First-principles data

With AM05, we obtain for Lu$_4$CGa$_2$ (space group I4/mmm) a calculated energy band gap of 0.00 eV.

With HSE06 hybrid DFT, we obtain for Ga2B2P3Sb (space group R3m) (+1.5% biaxial strain in the (0001) plane) a calculated energy band gap of 1.16 eV.

With r2SCAN+rVV10, we obtain for ZrSO (space group Pnma) a formation enthalpy of -2.77 eV atom⁻¹.

With HSE06 hybrid DFT, we obtain for wurtzite-kesterite Cu$_2$ZnSiS$_4$ (-3% biaxial strain parallel to (001)) a unit-cell edge length a of 5.958 angstrom, a b-axis lattice constant of 6.215 angstrom, a unit cell dimension c of 9.708 angstrom, a crystallographic density D$_x$ of 4.076 g cm⁻³, an average nearest-neighbor distance ⟨d$_{NN}$⟩ of 2.184 angstrom and a shortest bond length from S to its first coordination sphere of 2.118 angstrom. Experimentally, Cu2ZnSiS4 (Pc) has a = 6.134 Å (synchrotron powder X-ray diffraction, on the paper's own axes). Experimentally, unstrained Cu2ZnSiS4 (wurtz-stannite, Pmn21) has a density of 3.968 g/cm³ (300 K, X-ray).

With AM05, we obtain for PbO$_2$ (space group Pnma) (+1.5% equibiaxial strain in (010), other strain components zero) a calculated energy band gap of 0.00 eV. As measured, unstrained PbO2 (β, P42/mnm) has an optical gap of 1.7 eV.

Calculations on BaLaTi$_2$N$_5$ (space group P4/mmm) (under uniaxial strain of +1.5% in the [001] direction, other dimensions fixed) with r2SCAN meta-GGA yield an average nearest-neighbor distance ⟨d$_{NN}$⟩ of 2.155 angstrom, a shortest bond length from N to its first coordination sphere of 1.919 angstrom and a distance from N to its farthest first-shell neighbor of 2.052 angstrom.

With HSE06 hybrid DFT, we obtain for Ba$_5$As$_2$OSe (space group P4/mmm) (lattice parameters set to Ba$_5$Sb$_2$OSe values) an average nearest-neighbor distance ⟨d$_{NN}$⟩ of 3.099 angstrom and an average of the 9 shortest interatomic distances from the As site of 3.656 angstrom.

Calculations on HfTaAl (space group P6$_3$/mmc) with PET-OMAD-S (machine-learned potential) yield a compression modulus of 135 GPa.

With HSE06 hybrid DFT, we obtain for In$_2$S$_3$ (space group R-3c) a mean atomic volume of 22.1 Å^3/atom. As measured, it has a volume of 21.83 Å³/atom (diffraction).

With r2SCAN meta-GGA, we obtain for MnGa$_2$PO$_8$ (space group Cmmm) a magnetic moment per atom of 0.18 μ_B/atom.

Calculations on YAgSSe (space group P2$_1$) (at p = 4 GPa) with HSE06 hybrid DFT yield a calculated energy band gap of 1.90 eV.

With SevenNet-0 (machine-learned potential), we obtain for Hf3In2 (space group R-3m) (at 2 GPa) a mean atomic volume of 21.6 Å^3/atom.